Calculated properties

Calculations on body-centered cubic niobium with GGA-PBEsol yield a volume of 17 Å³ per atom. Measurements on Nb (Im-3m) find a volume of 18.56 Å³/atom (diffraction).